crystal	symmetry	system	experiment	functional	remark	result
AlBi2Ga	P-4m2	-	-	DFT-PBE	doubtful	single-crystal elastic constant C44 19.09 GPa; polycrystalline Poisson's ratio ν (Hill average) 0.314; longitudinal wave velocity of the polycrystalline aggregate 3.014 km s⁻¹; isotropic aggregate VS 1.571 km s⁻¹; Debye temperature derived from elastic moduli 162.3 K
L12 AlNi3	-	+2.4% uniaxial strain parallel to [001]	unstrained AlNi3 (Pm-3m): density = 7.5 g/cm³	DFT-PBEsol	-	volumetric mass density 7.693 g/cm3; average distance from each atom to its closest neighbor 2.466 Å; shortest bond length from Al to its first coordination sphere 2.466 Å; maximum distance from Al to its first-shell neighbors 2.507 Å; mean lateral strain ε_lat -0.885 %
Sn2Si3O10	C2	-	-	DFT-PBE	doubtful: it relaxed to a cell whose proportions differ from the given one's by over 8%	electron effective mass m* 0.81 m_0
HFeS2	Cmcm	-	-	DFT (r2SCAN)	doubtful	average DOS within approximately ±0.4 eV of the Fermi level 0.602 states/eV per atom
MoN2Ti	Pmm2	under biaxial strain of +2% in the (100) plane	-	DFT-PBEsol	-	E_strained − E_unstrained 17.14 meV atom⁻¹; ⟨σ∥⟩ (tension positive) 14.05 GPa
Sn2F3I	Cmcm	-0.5% uniaxial strain along [100]	Sn2F3I (Cmcm): a = 4.371, b = 13.502, c = 9.34 Å (diffraction, on the paper's own axes)	DFT-PBEsol	-	lattice parameter along the a axis 4.246 Å; lattice parameter b 13.54 Å; c-axis lattice parameter 9.054 Å; volumetric mass density 5.376 g/cm3; average distance from each atom to its closest neighbor 2.395 Å; shortest bond length from I to its first coordination sphere 3.484 Å
WCu	Pm-3m	-	-	DFT-PBE	-	volumetric mass density 14.67 g/cm3; average distance from each atom to its closest neighbor 2.630 Å; lattice parameter along the a axis 3.037 Å; Cu-site bond length averaged over the 8 nearest neighbours 2.630 Å
InGaO2	P63/mmc	-	-	DFT-PBEsol	-	mean atomic volume 12.7 Å3/atom